Computed values

crystal, symmetry, case, observed, functional, remark, result
BiMn2Na3O6, "C2, No. 5", -, -, PBEsol+DMFT, -, maximum long-time d-shell magnetic moment in the paramagnetic phase 3.909 Bohr magnetons; largest instantaneous d-shell magnetic moment 3.981 Bohr magnetons
PdSrF6, "R-3m, No. 166", -, -, N12, doubtful, effective mass of electrons 1.62 m₀
Mg2Pb4Se5Te, "P-3m1, No. 164", -, -, r2SCAN, -, E_f -0.84 eV per atom
TlSrO6I, "P312, No. 149", -3% [1-100] uniaxial strain, -, WC, -, calculated E_g 1.86 eV
W2AlCuO8, "P-3m1, No. 164", -, -, AM05, -, E_f -1.98 eV per atom
Ga2Al2S5Se, "C2, No. 5", "+1.5% biaxial strain in (001), no Poisson relaxation", -, r2SCAN, doubtful: two programs disagree under PBEsol, total energy per atom referenced to zero strain 5.766 meV per atom
ZrSiO4, "R-3m, No. 166", -, "ZrSiO4 (I41/amd): formation enthalpy = -2024 kJ/mol (298 K, NIST-JANAF thermochemical tables)", PBEsol, -, E_f -2.54 eV per atom
KIF6, "R-3m, No. 166", -, -, HSEsol, -, strong-absorption onset (α = 10 μm⁻¹) 5.001 eV; spectral reflectance at 589 nm 5.721 %; n(589 nm) 1.629; 589 nm extinction coefficient 0.000; n(193 nm) 0.643; 193 nm extinction coefficient 0.040
Ga2Sr, "P6/mmm, No. 191", +1.5% [1-100] uniaxial strain, -, r2SCAN, without LO-TO splitting, highest-frequency Γ mode without LO–TO splitting 217 cm^-1
Ru3Mo2, "P3m1, No. 156", P = 12 GPa, -, SCAN, -, calculated E_g 0.00 eV
ZnSe, "P63mc, No. 186", -, "ZnSe (phase not stated): band gap = 2.7 eV (300 K, direct; zincblende and wurtzite not distinguished)", PBEsol, -, calculated E_g 1.25 eV
BiN2F5, Immm, "+3% biaxial strain in the (100) plane, other dimensions held", -, evGW0@r2SCAN, -, calculated minimum direct band gap 7.468 eV